Calculated properties

crystal & space group & case & functional & remark & result & experiment \\
\hline
Ag3Cd & Pm-3m & - & PBEsol+SOC & without LO-TO splitting & highest optical phonon frequency at Γ 163 1/cm & - \\
CoMgSb & F$\bar{4}$3m & - & GGA-PBEsol & - & lowest zone-centre optic mode frequency (negative when imaginary) 192.4 1/cm; electron-phonon coupling parameter 0.317; mean free path of electrons at 300 K 7.671 nm & - \\
As$_5$BGa$_4$ & I$\bar{4}$ & - & r²SCAN & - & m$_h$* (harmonic average over directions) 0.154 m_e & - \\
CsNaAg2Se2 & P-3m1 & - & GGA-PBEsol & - & C$_{44}$ 15.14 GPa; Voigt-Reuss-Hill Poisson ratio ν$_{VRH}$ 0.297; polycrystalline P-wave velocity 3.123 km/s; transverse acoustic velocity v$_T$ in polycrystalline form 1.677 km/s; Debye temperature from elastic constants 188.4 K & - \\
Mn$_2$YZn & R3m & - & GGA-PBEsol & - & net magnetization 0.00 Bohr magnetons per atom & - \\
BrSeV & P2$_1$/m & P = 4 GPa & HSE06+D3 & - & computed E$_g$ 1.05 eV & - \\
2H-S$_2$W & - & +2% uniaxial deformation along [11$\bar{2}$0] & GFN1-xTB (tight binding) & doubtful: it relaxed to a cell whose proportions differ from the given one's by over 8% & mean atomic volume 17.3 A^3/atom & unstrained S2W (P63/mmc): volume 17.68 Å³/atom (diffraction) \\
Ca$_2$PbSb$_2$ & Immm & - & r²SCAN & - & density ρ 5.811 g cm⁻³; average nearest-neighbor distance 3.156 Å; lattice parameter a 4.525 Å; b lattice parameter 7.433 Å; c 9.020 Å; mean bond length between the Pb site and its 8 nearest neighbours 3.299 Å & - \\
Be$_2$MgS$_4$Zn & P$\bar{4}$2m & +2% (001) biaxial strain, out-of-plane dimension fixed & GGA-PBEsol & without LO-TO splitting & highest optical phonon frequency at Γ 533 1/cm & - \\
AlAs$_4$Ga$_2$In & Amm2 & - & PET-OMAD-S (machine-learned potential) & without LO-TO splitting & highest optical phonon frequency at Γ 338 1/cm & - \\
B$_2$CaGeO$_6$ & R$\bar{3}$ & - & GGA-PBEsol & - & low-frequency dielectric constant 9.3 & - \\
Al$_2$CdN$_8$P$_2$Zn$_3$ & P1 & - & HSE & - & computed direct band gap 3.591 eV & - \\
AsGePZn & R3m & - & PET-OMat-S (machine-learned potential) & - & bulk modulus B$_0$ 59 GPa & - \\
Cu$_3$PS$_4$ & I$\bar{4}$2m & - & HSE & - & electron band mass 0.57 m_e & - \\
HfSe$_3$TeW & P3m1 & at the lattice parameters of WTiSe$_3$Te & rVV10 & - & lowest zone-centre optic mode frequency (negative when imaginary) 14.57 1/cm & - \\
ZnGaAlSeTe3 & P1 & - & r2SCAN+SOC & - & formation energy from the elements -0.59 eV/atom & - \\
HgF & I4/mmm & - & vdW-DF3-opt2 & - & mean atomic volume 18.8 A^3/atom & volume 18.25 Å³/atom (diffraction) \\
antifluorite Li$_2$S & - & - & GGA-PBEsol & - & density ρ 1.687 g cm⁻³; average nearest-neighbor distance 2.449 Å; lattice parameter a 5.655 Å; mean bond length between the Li site and its 4 nearest neighbours 2.449 Å & density 1.66 g/cm³, a = 5.71 Å (fluorite, X-ray diffraction) \\
K2NiF4-type Ba$_2$O$_4$Sn & - & +4.5% shear, axes [001] and [100] & CHGNet 0.3.0 (machine-learned potential) & without LO-TO splitting & highest optical phonon frequency at Γ 519 1/cm & - \\
Al$_4$As$_3$InN$_2$ & R3m & - & revTPSS & - & N(E) within ~0.2 eV of E$_F$ 0.086 states/eV per atom & - \\
Al$_2$CuNi$_3$ & P4/mmm & - & GGA-PBEsol & without LO-TO splitting & highest optical phonon frequency at Γ 360 1/cm & - \\
SSe$_3$SnZn$_3$ & P3m1 & - & r²SCAN & without LO-TO splitting & highest optical phonon frequency at Γ 272 1/cm & - \\
LaTi2Al4 & I4/mmm & - & MACE-MPA-0 (machine-learned potential) & - & mean atomic volume 19.1 A^3/atom & - \\
Au$_3$Cu & I4/mmm & under biaxial strain of -1.2% in the (100) plane & r2SCAN+D4 & - & mean atomic volume 15.9 A^3/atom & unstrained Au3Cu (Pm-3m): volume 15.76 Å³/atom (diffraction) \\